trigonal ordered CuIn0.5Al0.5O2 (P-3m1)
functional: PBEsol+U
volume: 12.0 Å³ per atom

orthorhombic aluminium tantalate (Pbcn), +1.6% biaxial strain in the (010) plane
functional: r2SCAN
volume: 10.2 Å³ per atom
lab value: unstrained AlTaO4 (Pbcn): volume 10.06 Å³/atom (diffraction)

rutile-type silicon dioxide, at 5 GPa
functional: rigid-ion Morse (force field)
volume: 8.2 Å³ per atom
lab value: SiO2 (P42/mnm) at ambient pressure: volume 7.77 Å³/atom (300 K, diffraction)

rhombohedral ordered Hf0.2Zr0.4Ti0.4N (R3m), +2.4% biaxial strain in the (0001) plane
functional: r2SCAN
volume: 11.3 Å³ per atom